DFT results

[PET-OMat-S+D3(BJ) (machine-learned potential)] Bi3SbS2Te4 [R3m]: energy of formation = -0.27 eV/atom
[OFR2] tetragonal As1 B1 In1 Sb1 [P4/mmm, No. 123]: density of states within about 0.2 eV of the Fermi level = 0.486 states/eV per atom, mean Fermi velocity = 9.522 10⁵ m/s
[DFT-PBEsol] tetragonal Ta5 Ti3 [P4/mmm, No. 123]: volume = 17.1 Å³/atom
[PET-MAD-S 1.6 (machine-learned potential)] ZnSiN2 [P-6m2] (remark: doubtful: it includes the strain energy of another functional's geometry): energy of formation = 0.32 eV/atom
[SevenNet-0 (machine-learned potential)] rhombohedral Fe1 Hf2 Ni1 O6 [R3, No. 146] (remark: without LO-TO splitting): top optical phonon = 601 cm-1
[DFT-PBEsol] L21 MnFe2Si: mean Fermi velocity = 1.343 10⁵ m/s, spin polarisation near the Fermi level = 98.08 %, elastic constant C11 = 288.7 GPa, elastic constant C12 = 253.2 GPa, elastic constant C44 = 185.3 GPa, largest spin moment on one atom = 2.429 μB
[DFT-PBEsol] tetragonal Co3 Ni5 [P4/mmm, No. 123] (remark: without LO-TO splitting): top optical phonon = 293 cm-1
[DFT-r2SCAN] spinel ZnTi2O4, +2% (111) biaxial strain: volume = 11.0 Å³/atom
[DFT (LDA)] Heusler FeCo2Ge [Fm-3m], -3% biaxial strain in the (110) plane, other dimensions held: calculated band gap = 0.00 eV
[PET-OMat-S (machine-learned potential)] tetragonal Au1 Co2 Cu1 Pt4 [P4mm, No. 99], -1.5% (110) biaxial strain: energy relative to the unstrained cell = 4.204 meV/atom, mean in-plane stress, positive in tension = -3.294 GPa
[DFT-r2SCAN] Hf2Pt2Co2ZnGa [P-4m2], +1.5% uniaxial strain along [110]: net moment = 0.38 μB/atom
[optB88-vdW] tetragonal Ge3 Ir1 Sr1 [I4mm, No. 107], under uniaxial strain of +1.5% in the [110] direction, other dimensions fixed: density of states within about 0.2 eV of the Fermi level = 0.338 states/eV per atom
[DFT-HSE06] monoclinic C2 Cr3 Mo2 [C2/m, No. 12], under uniaxial strain of +2.4% in the [100] direction, other dimensions fixed: energy relative to the unstrained cell = 8.965 meV/atom, uniaxial stress, positive in tension = 11.61 GPa
[DFT-r2SCAN] trigonal Ag2 Cs1 Se2 Tl1 [P-3m1, No. 164]: elastic Debye temperature = 164.5 K
[DFT-PBEsol] monoclinic Cr1 In1 O2 [C2/m, No. 12], -1.5% (010) biaxial strain: density of states within about 0.4 eV of the Fermi level = 0.201 states/eV per atom, largest spin moment on one atom = 2.650 μB, energy relative to the unstrained cell = 5.947 meV/atom, mean in-plane stress, positive in tension = -5.143 GPa
[PBEsol+D3(BJ)] tetragonal Cd2 Se1 Te1 [P-4m2, No. 115], uniaxial strain ∥ [100]: +3%: mean electron mass = 0.05 m_e
[DFT-PBEsol] rhombohedral Bi2 K2 Rb2 Sn1 [R-3m, No. 166]: volume = 49.2 Å³/atom
[DFT (LDA)] tetragonal Ge3 Ru4 Ta1 [I4/mmm, No. 139]: density of states within about 0.2 eV of the Fermi level = 0.760 states/eV per atom
[DFT-r2SCAN] Y2AuPd3 [P4mm], +1.5% uniaxial strain along [100] (remark: doubtful): density of states within about 0.2 eV of the Fermi level = 0.387 states/eV per atom
[MS0] monoclinic Ag1 Al1 Mg1 Se3 [Cm, No. 8], uniaxial strain ∥ [010]: -3%: hole mass (harmonic mean over directions) = 0.919 m_e
[rSCAN] NaZnSb [P4/nmm], -1.5% biaxial strain in the (001) plane: density of states within about 0.2 eV of the Fermi level = 0.077 states/eV per atom
[DFT-PBEsol] Lu2SiSe [R-3m]: bulk modulus = 74 GPa
[DFT-HSE06] triclinic Co1 Ni2 Pt2 Rh1 [P1, No. 1], lattice fixed to that of RhCoNi2Ag2: calculated band gap = 0.00 eV
[DFT-PBEsol] MnCo3 [P-6m2] (remark: doubtful): magnetocrystalline anisotropy per volume (positive for an easy axis) = 0.441 MJ/m³, orbital moment of the most magnetic element = 0.041 μB, Poisson's ratio (Hill average) = 0.263, longitudinal speed of sound in a polycrystal = 6.645 km/s, transverse speed of sound in a polycrystal = 3.768 km/s, elastic Debye temperature = 576.8 K
[DFT-PBEsol] Zr4CrN5 [R-3m]: density of states within about 0.2 eV of the Fermi level = 0.314 states/eV per atom, spin polarisation near the Fermi level = -8.29 %, largest spin moment on one atom = 1.998 μB
[PET-OMat-S (machine-learned potential)] trigonal Cd1 Li2 S1 Te1 [P3m1, No. 156]: volume = 22.8 Å³/atom
[SevenNet-0 (machine-learned potential)] triclinic Au1 Lu2 O6 Sc1 [P-1, No. 2] (remark: without LO-TO splitting): top optical phonon = 614 cm-1
[DFT-r2SCAN] monoclinic Ag1 Al1 Cd2 Se4 [Cm, No. 8], uniaxial strain ∥ [100]: -1.5%: volume = 26.7 Å³/atom
[DD-RSH-CAM] monoclinic C20H14N2S6 [P21/c, No. 14], pressure: 1.5 GPa: calculated band gap = 2.16 eV
[rVV10] triclinic C8H20Cu2I2N4S4 [P-1, No. 2]: calculated band gap = 1.93 eV
[r2SCAN+D3(BJ)-ATM] monoclinic C12H30I4N2 [C2/m, No. 12], pressure: 6 GPa (remark: without LO-TO splitting): top optical phonon = 3211 cm-1; vs expt.: C12H30I4N2 (C2/m) at ambient pressure: highest zone-centre phonon = 3011 cm⁻¹ (ATR infrared)
[DFT-r2SCAN] monoclinic S1 Sn3 Te2 [Cm, No. 8]: transverse speed of sound in a polycrystal = 1.762 km/s, elastic Debye temperature = 186.2 K